First-principles data

formula & space group & system & experimental value & theory & volume [Å³/atom] \\
\hline
Y2ScInN4 & P4mm & - & - & DFT (PBEsol) & 13 \\
HfZr3N4 & P-6m2 & - & - & DFT (PBEsol) & 12 \\
CsCl-type PdCu & - & - & volume = 13.34 Å³/atom (diffraction) & SCAN & 13 \\
ZnO & F-43m, #216 & ε_[111] = -1.5%, uniaxial & unstrained ZnO (P63mc): volume = 11.90 Å³/atom (293 K, diffraction) & SCAN & 12 \\
HfZrC2 & P4/mmm, #123 & - & - & DFT (PBE) & 13 \\
rock-salt NaCl & Fm-3m & - & volume = 21.99 Å³/atom (293 K, diffraction) & PET-MAD-S 1.6 (machine-learned potential) & 22 \\
cubic BAs & - & - & volume = 13.63 Å³/atom (diffraction) & DFT (PBEsol) & 14 \\
antiperovskite Sc3AlC & - & - & - & DFT (PBEsol) & 18 \\
CaPb3S4 & Pm-3m, #221 & - & - & DFT (PBEsol) & 25 \\
hcp Zn & P63/mmc & at 12 GPa & Zn (P63/mmc) at ambient pressure: volume = 15.21 Å³/atom (diffraction) & DFT (PBE) & 13 \\
ZrScN2 & Pmmn, #59 & 2/2 superlattice & - & DFT (PBEsol) & 11 \\
Al2PAs & P3m1, #156 & +3.6% (0001) biaxial strain & - & GFN1-xTB (tight binding) & 23 \\
Al3Pt & Pm-3n & - & - & PET-OMAD-S (machine-learned potential) & 15 \\
ScGaN2 & P3m1, #156 & - & - & DFT (PBE) & 13 \\
osbornite (TiN) & - & - & volume = 9.49 Å³/atom (diffraction) & DFT (r2SCAN) & 9 \\
Li8TeS3 & Pm-3m, #221 & - & - & PET-OMAD-S (machine-learned potential) & 17 \\
BeZnS2 & P-4m2 & - & - & PET-OMat-S (machine-learned potential) & 17 \\
ZrTaC2 & P-6m2, #187 & - & - & DFT (r2SCAN) & 12 \\
ZnCSe3 & R-3c, #167 & - & - & MACE-MPA-0 (machine-learned potential) & 22 \\
BN & Fmm2, #42 & - & BN (F-43m): volume = 5.91 Å³/atom (diffraction) & rev-vdW-DF2 & 9 \\
rock salt LiCl & - & under an applied pressure of 2.5 GPa & LiCl (Fm-3m) at ambient pressure: volume = 17.00 Å³/atom (diffraction) & r2SCAN+D3(BJ) & 15 \\
Nb2IrCu & Pmm2, #25 & - & - & DFT (PBE) & 16 \\
CaZn2P2 & P-3m1, #164 & ε_[0001] = -1%, uniaxial & unstrained CaZn2P2 (P-3m1): volume = 19.31 Å³/atom (diffraction) & BLYP & 20 \\
cubic BaF2 & - & - & volume = 19.86 Å³/atom (diffraction) & DFT (PBEsol) & 20 \\
BaAlSiH & P3m1, #156 & ε_[0001] = -0.8%, uniaxial & - & revPBE+D3(BJ) & 20 \\
fcc Pt & - & - & volume = 15.08 Å³/atom (diffraction) & DFT (PBEsol) & 15 \\
2H-Ag & - & starting from hexagonal close packing & volume = 17.81 Å³/atom (diffraction) & SCC-DFTB (tight binding) & 19 \\
CaCo2Ge2 & I4/mmm, #139 & - & - & DFT (PBEsol) & 16 \\
BaSb2O6 & P-31m, #162 & - & volume = 15.59 Å³/atom (294 K, diffraction) & DFT-LDA & 16 \\
δ-AuSn & - & - & volume = 22.35 Å³/atom (diffraction) & MACE-MPA-0 (machine-learned potential) & 24 \\
SnSi3 & P3m1, #156 & -1% (0001) biaxial strain & - & DFT (PBEsol) & 23 \\
cubic CdSe & F-43m, #216 & - & CdSe (P63mc): volume = 28.05 Å³/atom (diffraction) & DFT (PBEsol) & 28 \\